{"formula": "PbSe", "case": "isolated sheet", "xc": "PBEsol", "directionally averaged hole effective mass (harmonic mean) [m_0]": 0.113}
{"formula": "Sc3InN4", "sg": "C2/m", "case": "-1.5% biaxial strain in the (001) plane, other dimensions held", "xc": "LDA", "average electron effective mass [m_0]": 0.45}
{"formula": "Ba₂TiMoO₆", "sg": "Fm3̄m", "xc": "r2SCAN", "average DOS within approximately ±0.2 eV of the Fermi level [states/eV per atom]": 0.355}
{"formula": "CsRbSnCl6", "sg": "F-43m", "xc": "PBE0@PBE", "theoretical E_gap [eV]": 4.67}
{"formula": "WVSe2Te2", "sg": "P3m1", "xc": "r2SCAN", "remark": "doubtful: it includes the strain energy of another functional's geometry", "heat of formation [eV atom⁻¹]": -0.47}
{"formula": "ZrSe2", "sg": "P42/nmc", "xc": "r2SCAN", "atomic volume [Å³/atom]": 24.1}
{"formula": "Sc₃AlGaN₅", "sg": "Imm2", "xc": "PBE", "atomic volume [Å³/atom]": 10.6}
{"formula": "GeSi₂", "sg": "P3m1", "xc": "PBEsol", "heat of formation [eV atom⁻¹]": 0.01}
{"formula": "rocksalt AgCl", "sg": "Fm3̄m", "case": "+4.5% shear, axes [001] and [110]", "xc": "PBE+D3", "average electron effective mass [m_0]": 0.27, "expt.": "unstrained AgCl (Fm-3m): electron mass 0.43 m_e (polaron)"}
{"formula": "BaYMn₂O₅", "sg": "P4/mmm", "xc": "RPBE", "remark": "not the ground state", "total magnetic moment per atom [Bohr magnetons per atom]": 0.88, "expt.": "BaYMn2O5 (P4/nmm): saturation moment per atom 0.1056 μB (powder, magnetization)"}
{"formula": "SrIn₂Ta₂O₉", "sg": "I4/mmm", "case": "under 4 GPa pressure", "xc": "PBEsol", "atomic volume [Å³/atom]": 12.6}
{"formula": "Zn2GeP2I2", "sg": "C2", "xc": "PBE", "directionally averaged hole effective mass (harmonic mean) [m_0]": 0.714}
{"formula": "ordered Sc₀.₅In₀.₅N", "sg": "P4/mmm", "case": "uniaxial strain ∥ [110]: +1%", "xc": "LAK", "average electron effective mass [m_0]": 0.14}
{"formula": "Cd₅ZnS₆", "sg": "P3m1", "case": "(0001) in-plane biaxial strain of -1%", "xc": "PBE", "theoretical E_gap [eV]": 1.06}
{"formula": "Ti₅TaO₁₀", "sg": "Amm2", "xc": "LDA", "remark": "doubtful: it includes the strain energy of another functional's geometry", "heat of formation [eV atom⁻¹]": -3.24}
{"formula": "SrBaZr₂O₆", "sg": "Fm3̄m", "xc": "PBE0", "theoretical E_gap [eV]": 5.51}
{"formula": "MnZnO₂", "sg": "P3m1", "case": "(0001) in-plane biaxial strain of +3%", "xc": "PBE", "average DOS within approximately ±0.2 eV of the Fermi level [states/eV per atom]": 0.102, "spin polarization ratio near the Fermi energy [%]": 78.00, "highest spin magnetic moment among all atomic sites [Bohr magnetons]": 4.517}
{"formula": "α-BeBr₂", "case": "uniaxial strain ∥ [001]: -2.4%", "xc": "LDA", "atomic volume [Å³/atom]": 23.8, "expt.": "unstrained BeBr2 (Ibam): volume 26.77 Å³/atom (diffraction)"}
{"formula": "SiPt", "sg": "I-4m2", "xc": "SCAN", "atomic volume [Å³/atom]": 15.1, "expt.": "SiPt (Pnma): volume 14.95 Å³/atom (diffraction)"}
{"formula": "Li2SO3", "sg": "Cc", "xc": "HSE06@PBE", "theoretical E_gap [eV]": 6.31}
{"formula": "Co2PdNi", "sg": "Cmmm", "xc": "PBEsol", "total magnetic moment per atom [Bohr magnetons per atom]": 1.13}
{"formula": "Cs2Zn3N2Te", "sg": "P6/mmm", "xc": "SevenNet-l3i5 (machine-learned potential)", "min. optical phonon freq. at Γ (imag. as negative) [cm-1]": -52.62}
{"formula": "BaHfPt2", "sg": "Amm2", "xc": "vdW-DF-C09", "remark": "doubtful: it relaxed to a cell whose proportions differ from the given one's by over 8%", "average DOS within approximately ±0.2 eV of the Fermi level [states/eV per atom]": 0.694, "⟨v_F⟩ [10⁵ m/s]": 3.480}
{"formula": "VTiCN", "sg": "P4/mmm", "xc": "LDA", "elastic stiffness constant C13 [GPa]": 142.9, "elastic stiffness constant C33 [GPa]": 751.2, "elastic stiffness constant C44 [GPa]": 208.9, "Poisson's ratio (Voigt–Reuss–Hill average)": 0.222, "polycrystalline P-wave velocity [km s⁻¹]": 10.36, "polycrystalline shear wave velocity [km s⁻¹]": 6.196}